Task: estimate the r²SCAN result for CdZn3SSe3 (R3m).
Answer: cell length a 8.070 Å, lattice parameter c 9.922 Å, calculated density 5.141 g/cc, average nearest-neighbor distance 2.421 Å, shortest Zn–neighbor distance in the first coordination shell 2.366 Å and maximum distance from Zn to its first-shell neighbors 2.465 Å

Task: estimate the r2SCAN+rVV10 result for Pb3Zr2TiO9 (Amm2, no. 38) (remark: doubtful: it includes the strain energy of another functional's geometry).
Answer: E_f -2.70 eV/atom

Q: What does r²SCAN give for a 2D slab of PbSe (lead(II) selenide) (under an in-plane biaxial strain of +2.4%)?
A: The ionization potential is 4.89 eV.

Q: What does mBJ give for LiPS3 (C2/m, no. 12)?
A: The electron band mass is 1.60 m_0.

Q: What does GLLB-SC give for Zn4S3Te (Cm) (at 6 GPa) (remark: doubtful)?
A: The direction-averaged hole mass m_h (harmonic mean) is 0.377 m_0.

Q: What does r²SCAN give for NbVO5 (Cm, no. 8) (biaxially strained by -1.2% in the (001) plane)?
A: The calculated band gap is 2.19 eV.

Task: estimate the PBEsol result for HgZnS2 (P3m1, no. 156).
Answer: lowest ω_opt(Γ) (< 0 if imaginary) 19.65 cm⁻¹

Q: What does r²SCAN give for Sb2S2Te (I4/mmm, no. 139) (3 GPa)?
A: The calculated band gap is 0.00 eV.

Q: What does HSE06@PBE give for Be3ZnO4 (Amm2, no. 38) (+1.5% [010] uniaxial strain)?
A: The calculated lowest direct bandgap is 5.415 eV.

Task: estimate the LAK result for CdI2-type hafnium disulphide (+1.12% shear deformation between [1-100] and [0001]).
Answer: direction-averaged hole mass m_h (harmonic mean) 0.682 m_0

Measurements on RbGa3 (I-4m2) find a = 6.315 Å (single crystal, single-crystal X-ray diffraction).
Q: What does PBE give for RbGa3 (I-4m2, no. 119)?
A: The cell length a is 6.432 Å, the lattice parameter c is 15.24 Å, the calculated density is 4.657 g/cc, the average nearest-neighbor distance is 2.851 Å, the shortest Ga–neighbor distance in the first coordination shell is 2.501 Å and the maximum distance from Ga to its first-shell neighbors is 2.854 Å.

Task: estimate the PBEsol result for calcite-type scandium borate (+2.4% shear deformation between [0001] and [1-100]) (remark: doubtful: differences from other cells or methods may come from unequal k-meshes, smearings or other settings).
Answer: lowest ω_opt(Γ) (< 0 if imaginary) 169.7 cm⁻¹

Q: What does PBEsol give for CrTiCN (Cm, no. 8) (biaxially strained by +2.4% in the (001) plane)?
A: The maximum distance from Ti to its first-shell neighbors is 2.135 Å and the out-of-plane strain normal to (001) is -1.361 %.

In the lab, unstrained BaTiO3 (tetragonal, P4mm) shows a smallest direct gap of 3.13 eV (single crystal, 298 K, from k^2 extrapolation, optical absorption edge).
Task: estimate the HSE06 result for tetragonal BaTiO3 (P4mm) (+1.6% uniaxial strain along [001]).
Answer: calculated lowest direct bandgap 3.877 eV

Q: What does SevenNet-l3i5 (machine-learned potential) give for Ga3Sb2As (I-4m2, no. 119)?
A: The E_f is -0.19 eV/atom.

Q: What does PBEsol give for HfGe2 (hafnium digermanide) (Cmcm, no. 63)?
A: The maximum distance from Ge to its first-shell neighbors is 2.855 Å.

Q: What does PBEsol give for Cs4SeS4 (P-43m, no. 215) (biaxially strained by +3% in the (111) plane)?
A: The cell length a is 6.993 Å, the calculated density is 3.595 g/cc, the average nearest-neighbor distance is 2.877 Å, the shortest Cs–neighbor distance in the first coordination shell is 3.434 Å, the maximum distance from Cs to its first-shell neighbors is 3.768 Å and the out-of-plane strain normal to (111) is -2.780 %.

Q: What does PBE give for GeSi5N8 (Pm, no. 6) (-0.75% [001] uniaxial strain)?
A: The calculated band gap is 3.96 eV.

Q: What does GFN1-xTB (tight binding) give for titania(B) (C2/m, no. 12) (+1.2% [010] uniaxial strain)?
A: The strain energy is 0.783 meV atom⁻¹ and the longitudinal stress in uniaxial tension (+) or compression (−) is 1.960 GPa.

Q: What does vdW-DF-C09 give for CrNbO4 (chromium niobate) (I-4m2, no. 119)?
A: The V/N is 11.8 Å3/atom.

Task: estimate the PBEsol result for a 2D slab of Nb4S3O5 (remark: doubtful).
Answer: work function Φ 6.31 eV

Q: What does PBE give for Ga2Al2P3As (Amm2, no. 38) (-1.2% [010] uniaxial strain)?
A: The lowest ω_opt(Γ) (< 0 if imaginary) is 77.92 cm⁻¹, the mean high-frequency relative permittivity is 9.834 and the directionally averaged long-wavelength refractive index is 3.136.

Task: estimate the PBEsol result for TaMoC2 (C2/m, no. 12).
Answer: calculated band gap 0.00 eV

Q: What does MACE-MPA-0 (machine-learned potential) give for YAlN2 (P3m1)?
A: The V/N is 14.4 Å3/atom.

Task: estimate the LDA result for Ti2NbCu3 (P3m1, no. 156).
Answer: DOS within ~0.2 eV of E_F 1.028 states/eV per atom

Task: estimate the HSE06 result for Al6P3As2Sb (Cm).
Answer: calculated band gap 1.43 eV

Q: What does PBE+U give for Ca6Mn5O15 (R32, no. 155)?
A: The E_f is -2.56 eV/atom.

Q: What does rVV10 give for Fe2Co3PtNi2 (Pmmm, no. 47) (remark: doubtful: it includes the strain energy of another functional's geometry)?
A: The E_f is -0.04 eV/atom.

Task: estimate the r²SCAN result for spinel magnesium cobaltite (relaxed from Fd-3m).
Answer: calculated lowest direct bandgap 1.782 eV

Q: What does PBE give for Ge6SSe3Te2 (Pm) (remark: doubtful: the gap is so narrow that the bands may be inverted)?
A: The direction-averaged hole mass m_h (harmonic mean) is 0.060 m_0.

Task: estimate the LDA result for Li5MoNAs2 (P4/mmm, no. 123).
Answer: E_f -0.60 eV/atom

Task: estimate the SevenNet-0 (machine-learned potential) result for Ba2NbZrO6 (P4/mmm).
Answer: lowest ω_opt(Γ) (< 0 if imaginary) 72.65 cm⁻¹